DFT results

Ta<sub>2</sub>MoCo<sub>9</sub> (space group R-3m), [0001] axis strained uniaxially by -0.8% by DFT (PBEsol) → volume 11.3 Å³ per atom
MgZnO<sub>2</sub> (space group P4/mmm), [100] axis strained uniaxially by -4.5% by PBE+D3 → volume 9.6 Å³ per atom
RuPdNi<sub>2</sub>Si<sub>4</sub> (space group Pm) by BLYP → volume 14.3 Å³ per atom
Sr<sub>2</sub>ZrTiO<sub>6</sub> (space group P4/mmm) by DFT (PBEsol) → volume 13.0 Å³ per atom
Mn<sub>3</sub>Ga (space group Pm), +0.75% equibiaxial strain in (001) by SevenNet-l3i5 (machine-learned potential) (remark: doubtful) → volume 12.1 Å³ per atom
BaSrZr<sub>2</sub>O<sub>6</sub> (space group Pmm2) by DFT (r2SCAN) → volume 14.6 Å³ per atom
L11 NiCu by DFT (PBEsol) → volume 10.8 Å³ per atom
GeSi2 (space group P3m1) by PET-OMat-S (machine-learned potential) → volume 21.4 Å³ per atom
TiHfS4 (space group P3m1) by PBE+D3(BJ) → volume 20.2 Å³ per atom
Mo<sub>2</sub>GeSi<sub>3</sub> (space group Amm2) by MACE-MPA-0 (machine-learned potential) → volume 14.0 Å³ per atom
ScVBr<sub>6</sub> (space group P-31m) by vdW-DF-cx → volume 28.9 Å³ per atom
CdPbO<sub>2</sub> (space group P4mm), pressure: 1 GPa by rev-vdW-DF2 → volume 17.2 Å³ per atom
BaSrZrSnO<sub>6</sub> (space group F-43m) by PET-OMat-S (machine-learned potential) → volume 14.6 Å³ per atom
HfTi<sub>3</sub>O<sub>8</sub> (space group C222) by GFN1-xTB (tight binding) → volume 10.7 Å³ per atom
Zn<sub>2</sub>SSe (space group P-4m2), pressure: 3 GPa by DFT (PBEsol) → volume 20.0 Å³ per atom
brucite MgH2O2 (space group P-3m1) by DFT (LDA) → volume 7.4 Å³ per atom; vs measured: volume 8.20 Å³/atom (diffraction)
MnZrO3 (space group R-3) by rigid-ion Morse (force field) → volume 12.7 Å³ per atom
Ba<sub>2</sub>Cu<sub>2</sub>PSb (space group P-6m2), +3% equibiaxial strain in (0001) by PET-OMAD-S (machine-learned potential) → volume 26.3 Å³ per atom
HgPb2Sn (space group Cm), at 6 GPa by PET-OMat-S (machine-learned potential) (remark: doubtful) → volume 26.3 Å³ per atom
Cu2NiSn (space group Fm-3m) by DFT (PBEsol) → volume 13.4 Å³ per atom; vs measured: volume 13.26 Å³/atom (diffraction)
CaSnO3 (space group R-3) by rigid-ion Morse (force field) → volume 13.4 Å³ per atom; vs measured: volume 13.29 Å³/atom (diffraction)
rock-salt ZrN (space group Fm-3m) by vdW-DF → volume 12.5 Å³ per atom; vs measured: volume 11.99 Å³/atom (diffraction)
CoRuNi<sub>2</sub>Ge<sub>4</sub> (space group Pm) by DFT (PBE) → volume 14.1 Å³ per atom
wurtzite AlSb (space group P63mc), +2% biaxial strain in the (10-10) plane by PET-OMat-S (machine-learned potential) → volume 31.1 Å³ per atom; vs measured: unstrained AlSb (F-43m): volume 28.86 Å³/atom (diffraction)